Calculated properties

Hf1 O4 Sn1 [Cmmm]
functional: GGA-PBEsol
volume: 12.5 Å³ per atom

MoCo9 [P-6m2], -1.6% biaxial strain in the (0001) plane
functional: GGA-PBEsol
volume: 10.7 Å³ per atom

In4Ga4P5As3 [Cm]
functional: HSE06@PBE
calculated band gap: 0.91 eV

YGa3 [Pm-3m]
functional: GGA-PBE
bulk modulus: 67 GPa

Ge1 Nb1 Sb1 [P4/nmm]
functional: GGA-PBEsol
density of states within about 0.2 eV of the Fermi level: 0.265 states/eV per atom

Ag2 Co1 Sn1 [Fm-3m]
functional: GGA-PBE
net moment: 0.36 μB per atom

S4 Sn1 Ti1 [Cmmm]
functional: GGA-PBE
energy of formation: -0.67 eV per atom

Ge7Si [Amm2], +4.5% shear strain between [001] and [100]
functional: r²SCAN
lowest optical phonon at the zone centre (negative if imaginary): 64.02 cm⁻¹

LiGaMo2O8 [P-1], -2.4% biaxial strain in the (010) plane
functional: r²SCAN
remark: doubtful: two programs disagree under PBEsol
lattice constant b: 7.202 Å
lattice constant c: 7.107 Å
strain normal to the (010) plane: 2.073 %
experimental value: LiGaMo2O8 (P-1): a = 6.723, b = 7.098, c = 7.258 Å (single crystal, 293 K, single-crystal diffraction, on the paper's own axes)

cadmium metastannate (CdSnO3) [C2/m]
functional: GGA-PBEsol
calculated band gap: 0.40 eV
experimental value: CdSnO3 (perovskite): band gap 3.0 eV

In2 Li1 Sn1 [Fm-3m]
functional: GGA-PBEsol
remark: doubtful
mean Fermi velocity: 6.665 10⁵ m/s

magnesium silicon nitride (MgSiN2) [P3m1], +0.5% biaxial strain in the (0001) plane
functional: GW (G₀W₀@PBE)
calculated band gap: 2.71 eV
experimental value: unstrained MgSiN2 (wurtzite-type superstructure, orthorhombic, Pna21): band gap 5.6 eV (powder, X-ray absorption and emission spectroscopy)

In2 N4 Sc1 Y1 [P-1]
functional: GGA-PBE
volume: 13.1 Å³ per atom

AgCuIn2 [Pmm2]
functional: WC
density of states within about 0.2 eV of the Fermi level: 0.310 states/eV per atom
mean Fermi velocity: 9.177 10⁵ m/s

HfTiO4 [Pmn21], at 20 GPa
functional: SCAN
hole mass (harmonic mean over directions): 3.783 m_e

c-zirconium(IV) oxide
functional: GW (G₀W₀@PBE)
calculated band gap: 4.78 eV
experimental value: band gap 5.8 eV (cubic fluorite, indirect)

Cd1 S1 Se1 Zn1 [Pmm2]
functional: GGA-PBE
volume: 24.8 Å³ per atom

NbWS3Se [P3m1]
functional: PBE+D3(BJ)
density of states within about 0.2 eV of the Fermi level: 0.452 states/eV per atom
shear modulus (Hill average): 36.56 GPa
Young's modulus (Hill average): 91.01 GPa
elastic constant C11: 202.4 GPa
elastic constant C12: 52.25 GPa
elastic constant C13: 9.70 GPa

ordered Sc0.5In0.5N [R-3m]
functional: GW (G₀W₀@PBE)
calculated band gap: 2.95 eV

Al1 Au1 Ca6 [C2/m]
functional: r2SCAN+rVV10
density of states within about 0.2 eV of the Fermi level: 0.942 states/eV per atom

S2 Sn1 Zn1 [P-6m2], at 0.5 GPa
functional: HSE06@PBE
calculated smallest direct gap: 1.102 eV

ordered VS1.5Se0.5, free-standing 2D crystal, on the lattice of Mo2S3Se
functional: r²SCAN
net moment: 0.33 μB per atom

c-hafnium(IV) oxide
functional: GW (G₀W₀@LDA)
calculated smallest direct gap: 5.550 eV
experimental value: HfO2 (monoclinic, P21/c): smallest direct gap 5.61 eV (powder, 300 K, diffuse reflectance)

In1 P1 S4 [I-4], at 3 GPa
functional: GGA-PBE
mean electron mass: 0.35 electron masses